First-principles data

DFT-PBEsol predicts that orthorhombic PbCdSn2Se4 [Cmmm] has a V/N of 25.8 Å³ per atom. rev-vdW-DF2 gives VNb2S3Se3 [P3m1] a V/N of 19.6 Å³ per atom. DFT-r2SCAN gives monoclinic Sc3AlN4 [P21/m] a V/N of 10.7 Å³ per atom. DFT-PBEsol gives orthorhombic MgGa2Te4 [Ama2] a V/N of 31.6 Å³ per atom. MACE-MPA-0 (machine-learned potential) gives rhombohedral Cd2Zn5S7 [R3m] a V/N of 21.8 Å³ per atom. DFT-r2SCAN predicts that monoclinic CsUO3Br [P21/m] (uniaxial strain ε = +1% along [010]) has a V/N of 24.5 Å³ per atom. DFT-PBEsol gives tetragonal Fe5B2Si [I4/mcm] a V/N of 9.5 Å³ per atom. DFT-HSE06 predicts that tetragonal Hf4Ru3Zn [P4/mmm] has a V/N of 17.1 Å³ per atom. DFT-r2SCAN gives monoclinic Cu2SnTe3 [Cc] (uniaxial strain ε = -2% along [001]) a V/N of 28.5 Å³ per atom. MACE-MPA-0 (machine-learned potential) predicts that orthorhombic Sc3Hf2TaIr6 [Cmmm] has a V/N of 17.0 Å³ per atom. DFT-r2SCAN gives CoPtIr2Ge2Si6 [Pm] (-3% biaxial strain in the (001) plane) a V/N of 15.0 Å³ per atom. PET-MAD-S 1.6 (machine-learned potential) gives hexagonal Mg4IrAuIn2 [P-6m2] a V/N of 19.8 Å³ per atom. DFT-HSE06 gives Nb5Ge3 [I4/mcm] (at 5 GPa) a V/N of 16.2 Å³ per atom. rev-vdW-DF2 predicts that trigonal W3S4Se2 [P3m1] has a V/N of 19.4 Å³ per atom. DFT-r2SCAN predicts that cubic TaGe [F-43m] has a V/N of 24.6 Å³ per atom. Experimentally, LaSn3 (Pm-3m) has a volume of 27.34 Å³/atom (diffraction). PBEsol+U gives L12 LaSn3 [Pm-3m] a V/N of 26.5 Å³ per atom. Experimentally, C6H3Cl2NO2 (P21/m) has a volume of 13.26 Å³/atom (293 K, diffraction). HSE06+D3(BJ) predicts that monoclinic C6H3Cl2NO2 [P21/m] has a V/N of 12.9 Å³ per atom. DFT-PBEsol gives rhombohedral SrPdCuZn [R3m] a V/N of 20.8 Å³ per atom. As measured, unstrained Y2Zn17 (R-3m) has a volume of 16.07 Å³/atom (diffraction). BEEF-vdW gives rhombohedral Y2Zn17 [R-3m] (biaxial ε_∥ = -1.2%, (0001) plane) a V/N of 16.1 Å³ per atom. In experiments on C6H10N2O4 (Ibam), the volume is 8.17 Å³/atom (293 K, diffraction). rVV10 predicts that orthorhombic C6H10N2O4 [Ibam] has a V/N of 8.0 Å³ per atom. rSCAN predicts that orthorhombic BeZn3TeS3 [Imm2] (Cm configuration, 42% heteroatomic pairs) has a V/N of 20.2 Å³ per atom. r2SCAN+rVV10 gives orthorhombic TaNi2B4 [Immm] (at a pressure of 1.5 GPa) a V/N of 8.5 Å³ per atom. BEEF-vdW gives Ir3Co4 [Immm] (at 6 GPa) (remark: doubtful) a V/N of 12.2 Å³ per atom. CHGNet 0.3.0+D3(BJ) (machine-learned potential) predicts that Ga3AlTeSe3 [P3m1] has a V/N of 25.0 Å³ per atom. DFT (LDA) gives CaSn2Cd3O6 [P4mm] a V/N of 17.5 Å³ per atom. PET-MAD-S 1.6+D3(BJ) (machine-learned potential) gives monoclinic C6H4INO [P21] a V/N of 12.9 Å³ per atom. rigid-ion Morse (force field) gives rhombohedral Ba3NiO4 [R-3c] a V/N of 18.9 Å³ per atom. DFT (LDA) predicts that monoclinic C3H9ISn [P21/m] (at a pressure of 4.5 GPa) has a V/N of 9.5 Å³ per atom. Measurements on C4H4Cl2HgN2O (P21/c) find a volume of 13.60 Å³/atom (295 K, diffraction). HSE06+D3 gives monoclinic C4H4Cl2HgN2O [P21/c] a V/N of 13.8 Å³ per atom. PET-MAD-S 1.6 (machine-learned potential) gives RbKGeF6 [P312] a V/N of 19.2 Å³ per atom. r2SCAN+D3(BJ) gives monoclinic C2H12F6N6Ti [C2/m] (at a pressure of 8 GPa) a V/N of 7.2 Å³ per atom. DFT-r2SCAN predicts that Ca5MgIr2O12 [P1] has a V/N of 13.4 Å³ per atom.